IrMn in P4/mmm, +2.4% shear strain between [110] and [001]
functional: PBEsol
⟨dNN⟩: 2.565 Å
shortest Mn–X distance (X in the first shell): 2.565 Å
longest Mn–X distance (X = first-shell neighbor): 2.660 Å

scheelite SrWO4 in I41/a
functional: PBEsol
calculated band gap: 4.3 eV

Zr2ZnAl in P4/mmm
functional: LDA
remark: without LO-TO splitting
highest-frequency Γ mode without LO–TO splitting: 305 cm-1

Ni7Pt in P-6m2, hexagonal, under uniaxial strain of +1.5% in the [11-20] direction
functional: SevenNet-0 (machine-learned potential)
mean atomic volume: 12 Å³ per atom

Ga7N2As3Sb2 in R3m, rhombohedral, pressure: 2 GPa
functional: BEEF-vdW
electronic density of states near the Fermi level (within about 0.4 eV): 0.143 states/eV per atom

Ni2NpSi2 in I4/mmm, tetragonal
functional: mBEEF
electronic density of states near the Fermi level (within about 0.4 eV): 1.146 states/eV per atom
maximum site-projected spin moment: 3.597 Bohr magnetons

PtDySb in I-4m2, tetragonal, pressure: 6 GPa
functional: PBEsol
mean atomic volume: 22 Å³ per atom

CH7N7O4 in Pc, monoclinic
functional: r2SCAN+D3(BJ)
remark: doubtful
electron band mass: 6.61 m_0

MgHg3Se2Te2 in R3m, rhombohedral
functional: PBEsol
mean atomic volume: 31 Å³ per atom

TiCr2S6 in C2/m, +1.5% uniaxial strain along [010]
functional: rVV10
net magnetic moment μ: 0.5 μB/atom

Zn3SbI3 in Pm, monoclinic
functional: PBEsol
formation energy from the elements: -0.5 eV/atom

SrS3 in Aea2, orthorhombic, +2.4% biaxial strain parallel to (001), zero out-of-plane strain
functional: vdW-DF3-opt1
directional harmonic mean hole mass ⟨1/mh*⟩⁻¹: 0.773 m_0

OsNa2Cl6 in R-3, rhombohedral, -1.5% (0001) biaxial strain
functional: revTPSS
maximum site-projected spin moment: 0.000 Bohr magnetons

Na2SeS in P6_3mc, hexagonal, -1.6% (10-10) biaxial strain
functional: PBEsol
ΔE vs. the undeformed cell: 2.064 meV per atom
mean in-plane stress σ∥ (positive = tensile): -0.769 GPa

MoNi3Co2 in P-6m2
functional: PBEsol
electronic density of states near the Fermi level (within about 0.2 eV): 1.113 states/eV per atom
spin polarisation near the Fermi level: -48.61 %
maximum site-projected spin moment: 1.661 Bohr magnetons
M_orb for the most magnetic atomic species: 0.075 Bohr magnetons

FeNa2H4 in I4/mmm, tetragonal
functional: PBEsol+DMFT
largest long-lived d-shell local moment in the paramagnetic state: 0.869 Bohr magnetons
largest instantaneous d-electron local moment: 1.536 Bohr magnetons
effective mass enhancement: 2.906

VB4 in Immm, on the lattice of NbB4
functional: HSE06
electronic density of states near the Fermi level (within about 0.2 eV): 0.289 states/eV per atom

C5FeO5 in C2/c, monoclinic, pressure: 1.5 GPa
functional: r2SCAN+D3(BJ)
remark: without LO-TO splitting
highest-frequency Γ mode without LO–TO splitting: 2169 cm-1
expt.: C5FeO5 (C2/c) at ambient pressure: highest zone-centre phonon = 2116 cm⁻¹ (120 K, Raman spectroscopy)

SnGeSe2 in P4/mmm, tetragonal
functional: PBEsol
mean atomic volume: 24 Å³ per atom

C10H4Cl5NO2S in P-1, triclinic, under uniaxial strain of -2% in the [001] direction
functional: rVV10
remark: without LO-TO splitting
highest-frequency Γ mode without LO–TO splitting: 3125 cm-1

RuNiPtGa in F-43m, on the lattice of RuNiPtAl
functional: SOGGA
electronic density of states near the Fermi level (within about 0.2 eV): 1.429 states/eV per atom
average electron speed at the Fermi level: 1.695 10⁵ m/s
maximum site-projected spin moment: 0.000 Bohr magnetons

InNiY in P-62m, hexagonal, +1% (10-10) biaxial strain
functional: SevenNet-l3i5 (machine-learned potential)
ΔE vs. the undeformed cell: 1.055 meV per atom
mean in-plane stress σ∥ (positive = tensile): 0.818 GPa

Al3InN2P2 in P3m1, trigonal
functional: PET-MAD-S 1.6 (machine-learned potential)
remark: without LO-TO splitting
highest-frequency Γ mode without LO–TO splitting: 708 cm-1

LaSeO in Cmce, orthorhombic
functional: vdW-DF
mean atomic volume: 22 Å³ per atom